Computed values

## dinickel boride in No. 140
PET-MAD-S 1.6 (machine-learned potential) results
average volume per atom: 8.6 A^3/atom
experiment: volume = 8.82 Å³/atom (diffraction)

## Ba2CdB2O6 in C2/m
GW (G₀W₀@HSE06) results
theoretical band gap: 5.82 eV

## BrI2K2Li in No. 71
DFT (r2SCAN) results
m_e*: 0.35 mₑ

## calcium diphosphate in No. 12
BEEF-vdW results
lowest ω_opt(Γ) (< 0 if imaginary): 75.66 cm-1

## AgC2Rb in No. 123
hybrid DFT (HSE06) results
density ρ: 3.271 g/cc
avg. NN distance r_NN: 1.949 Å
a-axis lattice constant: 4.556 Å
lattice parameter c: 5.316 Å
avg. NN distance at the Rb site (8 neighbors): 3.281 Å

## W3Fe in R-3m
DFT (LDA) results
remark: doubtful: it includes the strain energy of another functional's geometry
E_f: 0.17 eV/atom

## GaPt2Si in No. 123
DFT (PBEsol) results
lowest ω_opt(Γ) (< 0 if imaginary): 39.00 cm-1

## Mo5V3 in No. 123
DFT (PBEsol) results
remark: doubtful: the average over energy may be far from the value at the Fermi level itself, and can even change the other way
electronic DOS in a window of about ±0.2 eV centered on the Fermi energy: 0.564 states/eV per atom

## Al3Cu3Hf3IrNi2 in No. 44
DFT (r2SCAN) results
electronic DOS in a window of about ±0.4 eV centered on the Fermi energy: 0.448 states/eV per atom
ω_max(Γ) of the simulation cell: 312.0 cm-1
mixing energy relative to HfIrCuAl and HfNiCuAl in the F-43m structure: 6.331 meV per atom

## MgNOSc in No. 123, under uniaxial strain of -1.2% in the [001] direction
DD-RSH-CAM results
theoretical direct gap E_g,dir: 2.372 eV

## ordered NI0.5Br0.5Cl in No. 2
HSE06+D3(BJ) results
E_f: -0.21 eV/atom

## CuS2Y in No. 62
PET-MAD-S 1.6 (machine-learned potential) results
average volume per atom: 20.3 A^3/atom
experiment: volume = 21.06 Å³/atom (diffraction)

## CaAl2Te2Se2 in Pnc2
DFT (r2SCAN) results
theoretical direct gap E_g,dir: 2.561 eV

## Sn5C in I-4m2
optB88-vdW results
average volume per atom: 29.0 A^3/atom

## Li2LaYSe4 in P2/m
DFT (r2SCAN) results
remark: without LO-TO splitting
highest phonon wavenumber at q = 0 (without LO–TO splitting): 255 cm-1

## Cu2CdTiS4 in I-42m, -0.5% uniaxial strain along [100]
DFT (r2SCAN) results
average volume per atom: 20.1 A^3/atom

## Ag2CdGeS3Se in No. 8
DFT (PBEsol) results
remark: doubtful: the gap is so narrow that the bands may be inverted
directionally averaged hole effective mass (harmonic mean): 0.168 mₑ

## ZrRuBr6 in P31m
DD-r²SCANH results
theoretical direct gap E_g,dir: 3.538 eV

## H2ILa in No. 166
r²SCAN+D3(BJ) results
E_f: -1.22 eV/atom

## Br2K4O in No. 139
DD-RSH-CAM results
theoretical band gap: 4.22 eV

## CsVP2 in Fd-3m
DFT (r2SCAN) results
E_f: -0.48 eV/atom

## AsGa2N in No. 156
PET-OMat-S+D3(BJ) (machine-learned potential) results
remark: without LO-TO splitting
highest phonon wavenumber at q = 0 (without LO–TO splitting): 595 cm-1

## ScZrN in P-6m2
DFT (r2SCAN) results
a-axis lattice constant: 3.188 Å
lattice parameter c: 10.85 Å
density ρ: 5.223 g/cc
avg. NN distance r_NN: 2.368 Å

## InN3ScY in No. 44, -1.5% biaxial strain parallel to (001), zero out-of-plane strain
mTASK results
theoretical direct gap E_g,dir: 2.584 eV